Calculated properties

Co₃Sc₂F₁₅ [Pmm2] by r²SCAN+U -> cell volume per atom 15 Å³/atom
Rb2PtTe [Cmcm] by r2SCAN meta-GGA -> cell volume per atom 37 Å³/atom
RbOsO₃ [Pn3̄] by r2SCAN meta-GGA -> cell volume per atom 14 Å³/atom
LaIr₃Be₂ [P6/mmm], NM calculation by r2SCAN meta-GGA -> cell volume per atom 15 Å³/atom
Li₂Rh₃B₂ [Pbam] by DFT (PBE) -> cell volume per atom 11 Å³/atom
SrLaCuFeO₅ [P4mm] by r²SCAN+U -> cell volume per atom 13 Å³/atom
NdHo₂O₄I [Cmcm] by DFT (PBE) -> cell volume per atom 19 Å³/atom
OsI₃ [Pmmn] by r²SCAN+rVV10 -> cell volume per atom 33 Å³/atom
Li₅AgO₄ [C2/m] by r2SCAN meta-GGA -> cell volume per atom 9 Å³/atom
antifluorite Rb₂O by r²SCAN+U+rVV10 -> cell volume per atom 25 Å³/atom [experiment: volume = 25.52 Å³/atom (diffraction)]
Mg₂MoO₅ [C2/c] by DFT (PBE) -> cell volume per atom 18 Å³/atom
Sc₃Be₂Si₄ [P6̄2m] by r2SCAN meta-GGA -> cell volume per atom 15 Å³/atom
KAu4 [Cmcm] by r2SCAN meta-GGA -> cell volume per atom 30 Å³/atom
Li₆Ge₂O₇ [P1̄] by r2SCAN meta-GGA -> cell volume per atom 9 Å³/atom
Ba2NdZn6 [Imma] by r2SCAN meta-GGA -> cell volume per atom 25 Å³/atom
Zr(TeO₃)₂ [P2₁/c] by DFT (PBE) -> cell volume per atom 19 Å³/atom
Mg₂ZrBr₆ [P2₁/m] by r²SCAN+rVV10 -> cell volume per atom 26 Å³/atom
K2Pt2In [C2/m] by r2SCAN meta-GGA -> cell volume per atom 27 Å³/atom
LuMn₆Ge₆ [P6/mmm] by r2SCAN meta-GGA -> cell volume per atom 14 Å³/atom [experiment: volume = 14.62 Å³/atom (diffraction)]
Li7Si2B [R-3m] by DFT (PBE) -> cell volume per atom 13 Å³/atom
CaIr₂O₄ [P2/m] by r²SCAN+rVV10 -> cell volume per atom 12 Å³/atom
InNb₆S₈ [P6̄] by r2SCAN meta-GGA -> cell volume per atom 18 Å³/atom
MnSbO₄ [I4₁md] by DFT (PBE) -> cell volume per atom 11 Å³/atom
K3Y(BO3)2 [Pnnm] by r2SCAN meta-GGA -> cell volume per atom 15 Å³/atom